DFT results

| crystal | symmetry | system | functional | remark | result | experimental value |
|---|---|---|---|---|---|---|
| O4 Sn1 Ti1(010) | Cmmm | 13.4 Å film | DFT-PBE | - | calculated band gap 1.79 eV | - |
| In2 S1 Se1 | P3m1 | 2D form, 4 layers | PBE+D3(BJ) | doubtful | electron affinity 4.66 eV | - |
| nickel (Ni) | - | - | DFT-PBEsol | - | density of states within about 0.4 eV of the Fermi level 1.530 states/eV per atom; spin polarisation near the Fermi level -64.48 %; largest spin moment on one atom 0.616 μB | ordered moment = 0.6 μB (for Ni, reduced to saturation at 0 K) |
| wurtzite ZnO | P63mc | (10-10) surface, 8.4 Å film | RPBE+D3 | doubtful: it includes the strain energy of another functional's geometry | surface energy 1.22 J/m2 | - |
| H2 Ni1 O2 | P-3m1 | 2D form, 3 layers | rev-vdW-DF2 | - | hole mass (harmonic mean over directions) 1.131 m_e; largest spin moment on one atom 1.587 μB | - |
| Al8P7Sb | Cm | - | GFN1-xTB (tight binding) | - | volume 21.8 Å³/atom | - |
| rutile vanadium dioxide(001) | P42/mnm | 4.1 Å film | revPBE | - | work function 4.09 eV | VO2 (P21/c): work function = 4.81 eV |
| Ag1 Al1 Li2 | F-43m | neutral aluminum-on-lithium antisite (next to 4 Al and 4 Li), 32-atom cell | DFT-PBEsol | - | density of states within about 0.4 eV of the Fermi level 0.308 states/eV per atom | - |
| I4 S3 Sb4 Se1 | Pm | - | DFT (r2SCAN) | doubtful: it includes the strain energy of another functional's geometry | energy of mixing from SbSI and SbSeI in the P21/m structure 1.140 meV/atom | - |
| O1-nickel dioxide | - | under -0.5% of biaxial strain in the (0001) plane | PBE+D3(BJ) | - | lattice constant a 2.804 Å; lattice constant c 4.408 Å | - |
| potassium chloride (KCl) | - | - | DFT-PBEsol | - | volume 30.0 Å³/atom | volume = 30.94 Å³/atom (diffraction) |
| Ga4 S1 Se3 | Cm | - | PBEsol+D3 | - | mean electron effective mass 0.14 m_e | - |